DFT results

When MnGaGe [P4/nmm] (-3.6% biaxial strain in the (100) plane) is calculated with PBEsol, the calculated band gap is 0.00 eV.
We ran PBE0 on MgCd₄Te₂S₃ [Cm, #8] and found that its calculated band gap is 2.27 eV.
We ran B3LYP+SOC on BeGaAlSe₄ (beryllium gallium aluminum selenide) [I-4, #82] (biaxially strained by +1.6% in the (001) plane) and found that its calculated band gap is 2.63 eV.
We ran HSE06 on InGa₂Al₂As₅ (indium gallium aluminum arsenide) [I-4m2, #119] and found that its calculated band gap is 1.44 eV.
When HfZrS₂Se₂ [Cm, #8] (+3% [010] uniaxial strain) is calculated with HSE06+D3, the calculated band gap is 1.37 eV.
When Hf₃ZrGe₄ (hafnium zirconium germanide) [Cm, #8] is calculated with LAK, the calculated band gap is 0.00 eV.
We ran HSE06 on ScAl₂Si (scandium aluminum silicide) [I4/mmm, #139] and found that its calculated band gap is 0.00 eV.
We ran MVS on SrLiSb (strontium lithium antimonide) [P-6m2, #187] and found that its calculated band gap is 0.86 eV.
We ran LDA on Zr2CuB2 [Cmmm] (on the lattice of Ti2CuB2) and found that its calculated band gap is 0.00 eV.
We ran HISS+SOC on intermetallic TiAuZn₂ [P4/mmm, #123] and found that its calculated band gap is 0.00 eV.
When LuAt₃ [Cmcm, #63] is calculated with DD-r²SCANH, the calculated band gap is 3.09 eV.
We ran GW (G0W0@HSE06) on wolframite-type GaTaO4 [P2/c] (-1.2% biaxial strain in the (001) plane) and found that its calculated band gap is 5.81 eV. Experiment gives unstrained GaTaO4 (P2/c) a band gap of 4.61 eV (powder, diffuse reflectance).
When AlInGaBAs₄ [Pm, #6] (pressure: 1.5 GPa) is calculated with HSE06, the calculated band gap is 0.95 eV.
When InAlGaAs₂P [Cm, #8] is calculated with HSE06, the calculated band gap is 1.22 eV.
We ran PBEsol on Ga5N4As [Imm2] (on the lattice of Al5N4As) and found that its calculated band gap is 0.00 eV.
We ran HSE06 on La2AlTe [Cmcm] (on the lattice of La2InTe) and found that its calculated band gap is 0.00 eV.
We ran r²SCAN on Zn₄TeSe₃ [Cm, #8] (remark: doubtful: this method may have relaxed the cell to another structure than the given one) and found that its calculated band gap is 1.72 eV.
When K2YBiS4 [P2/m] (+2.25% uniaxial strain along [100]) is calculated with HISS+SOC, the calculated band gap is 2.52 eV.
When Ba₂Ga₂TaNbO₁₀ [P-1, #2] (biaxially strained by -1.2% in the (001) plane) is calculated with LDA, the calculated band gap is 3.15 eV.
We ran HSE06 on MgCdSi₂P₄ [I-4, #82] and found that its calculated band gap is 2.11 eV.
When La2Ag2SiSn [P3m1] is calculated with HSE03, the calculated band gap is 0.00 eV.
When In2Ga2PSb3 [Cm] (at 3 GPa) is calculated with r²SCAN, the calculated band gap is 0.60 eV.
When In₄GaAs₅ (indium gallium arsenide) [Imm2, #44] (in the In₄GaP₅ lattice) is calculated with r²SCAN+rVV10, the calculated band gap is 0.71 eV. In experiments on Ga0.2In0.8As (alloy, F-43m), the band gap is 0.51 eV (film, 300 K, direct, epitaxial single crystal on (100) GaAs, n = 1e17 to 1e18 cm-3, electroreflectance).
We ran N12 on CaB2O4 [Cccm] and found that its calculated band gap is 5.77 eV.